Calculations on rubidium lithium cadmium oxide (RbLiCd3O4) [#8] with MACE-MPA-0 (machine-learned potential) yield a lowest zone-centre optic mode frequency (negative when imaginary) of 54.22 cm-1.
With GGA-PBEsol, we obtain for AsH2Rb [#8] (keeping the CsAsH2 lattice) a lowest zone-centre optic mode frequency (negative when imaginary) of -42.50 cm-1.
Calculations on O4SiZn2 [#121] with LDA yield a lowest zone-centre optic mode frequency (negative when imaginary) of 145.6 cm-1.
With r²SCAN, we obtain for Pt2Cu3 [R-3m] (+1.2% biaxial strain in the (0001) plane) a lowest zone-centre optic mode frequency (negative when imaginary) of 47.52 cm-1.
Calculations on LaAu3Cu2 intermetallic [#191] with GGA-PBEsol yield a lowest zone-centre optic mode frequency (negative when imaginary) of 34.44 cm-1, a ρc (phonon-limited, 300 K) of 14.02 micro-ohm cm and an electronic MFP λe (T = 300 K) of 4.778 nm.
With SevenNet-0 (machine-learned potential), we obtain for AsIn3NP [#156] a lowest zone-centre optic mode frequency (negative when imaginary) of 34.86 cm-1.
Calculations on Pb2SSnTe2 [#156] ((0001) plane strained biaxially by +1.6%) with LDA yield a lowest zone-centre optic mode frequency (negative when imaginary) of -47.85 cm-1.
With r²SCAN, we obtain for Mo5Pt [Cmmm] a lowest zone-centre optic mode frequency (negative when imaginary) of 55.47 cm-1.
Calculations on Y2RuPdZn [Imm2] with GGA-PBEsol yield a lowest zone-centre optic mode frequency (negative when imaginary) of 109.8 cm-1.
Calculations on Mo3Cr intermetallic [#71] ((001) plane strained biaxially by +1%) with r²SCAN yield a lowest zone-centre optic mode frequency (negative when imaginary) of 141.3 cm-1.
With SevenNet-0 (machine-learned potential), we obtain for Pb3MgSe2Te2 [R3m] (+2% biaxial strain in the (10-10) plane) a lowest zone-centre optic mode frequency (negative when imaginary) of 29.23 cm-1.
With rev-vdW-DF2, we obtain for linzhiite (FeSi2) ((001) in-plane biaxial strain of -2.4%, no out-of-plane cell relaxation) a lowest zone-centre optic mode frequency (negative when imaginary) of 232.6 cm-1.
With GGA-PBEsol, we obtain for KLiTe [P4/nmm] a lowest zone-centre optic mode frequency (negative when imaginary) of 68.41 cm-1, an average lattice thermal conductivity at 300 K of 2.291 W m⁻¹ K⁻¹, a lattice thermal conductivity perpendicular to the c axis at 300 K of 2.745 W m⁻¹ K⁻¹, a κph ∥ c at 300 K of 1.382 W m⁻¹ K⁻¹ and an orientation-averaged phonon thermal conductivity at 300 K for isotopically pure material of 2.383 W m⁻¹ K⁻¹.
Calculations on Fe2RuGa3 [P4/mmm] with SevenNet-l3i5 (machine-learned potential) yield a lowest zone-centre optic mode frequency (negative when imaginary) of 74.27 cm-1.
With GGA-PBEsol, we obtain for AsCl5Fr2 [#107] ((001) plane strained biaxially by +0.75%) a lowest zone-centre optic mode frequency (negative when imaginary) of 28.15 cm-1, an average ε∞ of 2.982, a mean long-wavelength refractive index of 1.727 and a birefringence Δn (ne − no) of -0.126.
With GGA-PBEsol, we obtain for Al2GaNP2 [#156] ((0001) plane strained biaxially by -0.5%) a lowest zone-centre optic mode frequency (negative when imaginary) of 79.30 cm-1.
Calculations on beta-PtO2 [Pnnm] (-4.5% uniaxial strain along [001]) with HSE06 yield a lowest zone-centre optic mode frequency (negative when imaginary) of 186.4 cm-1.
With HSE06, we obtain for Cu4Sn intermetallic [#87] ((001) plane strained biaxially by +1.6%) a lowest zone-centre optic mode frequency (negative when imaginary) of 92.63 cm-1.
Calculations on MgLa2Al [Fm-3m] (on the lattice of MgY2Al) with LDA yield a lowest zone-centre optic mode frequency (negative when imaginary) of 145.4 cm-1.
With HSE06, we obtain for SrCa2F6 [P-31m] (+1.6% biaxial strain in the (0001) plane) a lowest zone-centre optic mode frequency (negative when imaginary) of 79.74 cm-1.
Calculations on HfZrCo2Zn [Imm2] (+2.25% uniaxial strain along [010], other dimensions held) with r²SCAN yield a lowest zone-centre optic mode frequency (negative when imaginary) of 121.6 cm-1.
With HSE06, we obtain for zinc lanthanum silicide (Zn2LaSi2) [#123] a lowest zone-centre optic mode frequency (negative when imaginary) of 67.08 cm-1.
With HSE06, we obtain for V2Ru3In [P4/mmm] a lowest zone-centre optic mode frequency (negative when imaginary) of 93.27 cm-1.
With HSE06, we obtain for MnCo2Pb3 intermetallic [#65] (keeping the MnCo2Sn3 lattice) (remark: doubtful: it relaxed to a cell whose proportions differ from the given one's by over 8%) a lowest zone-centre optic mode frequency (negative when imaginary) of 58.82 cm-1.
With PET-OMAD-S (machine-learned potential), we obtain for Ca6S5Te [#12] a lowest zone-centre optic mode frequency (negative when imaginary) of 97.53 cm-1.
Calculations on zinc molybdenum oxide (ZnMoO4) [#88] (at a pressure of 4 GPa) with HSE06 yield a lowest zone-centre optic mode frequency (negative when imaginary) of -41.78 cm-1.
With r²SCAN, we obtain for wurtzite InSb [#186] a lowest zone-centre optic mode frequency (negative when imaginary) of 31.56 cm-1, an average lattice thermal conductivity at 300 K of 13.11 W m⁻¹ K⁻¹, a lattice thermal conductivity perpendicular to the c axis at 300 K of 12.96 W m⁻¹ K⁻¹, a κph ∥ c at 300 K of 13.42 W m⁻¹ K⁻¹ and an orientation-averaged phonon thermal conductivity at 300 K for isotopically pure material of 13.18 W m⁻¹ K⁻¹. Measurements on InSb (F-43m) find a thermal conductivity of 20 W/(m K) (300 K) and a thermal conductivity of 0.17 W/(cm K) (273 K). Measurements on InSb (sphalerite, F-43m) find a thermal conductivity of 16 W/(m K) (300 K).
With GGA-PBEsol, we obtain for ZrRhAg2 intermetallic [#139] a lowest zone-centre optic mode frequency (negative when imaginary) of 117.8 cm-1, a basal-plane resistivity due to electron-phonon scattering at 300 K of 9.059 micro-ohm cm, a ρc (phonon-limited, 300 K) of 23.25 micro-ohm cm, an electron-phonon coupling parameter of 0.197 and an electronic MFP λe (T = 300 K) of 18.24 nm.
With GGA-PBEsol, we obtain for ScAl4As5 [I-4] (on the lattice of GaAl4As5) a lowest zone-centre optic mode frequency (negative when imaginary) of 80.02 cm-1, an average ε∞ of 9.769, a mean long-wavelength refractive index of 3.126 and a birefringence Δn (ne − no) of -0.003.
Calculations on Y2PdZnAl4 intermetallic [#38] with GGA-PBEsol yield a lowest zone-centre optic mode frequency (negative when imaginary) of 102.8 cm-1, an electron-phonon coupling parameter of 0.293 and an electronic MFP λe (T = 300 K) of 7.119 nm.
Calculations on C3GeMoTi [#156] with r²SCAN yield a lowest zone-centre optic mode frequency (negative when imaginary) of 64.61 cm-1.
Calculations on TiMo3Se2Te6 [P3m1] with rVV10 yield a lowest zone-centre optic mode frequency (negative when imaginary) of 13.48 cm-1.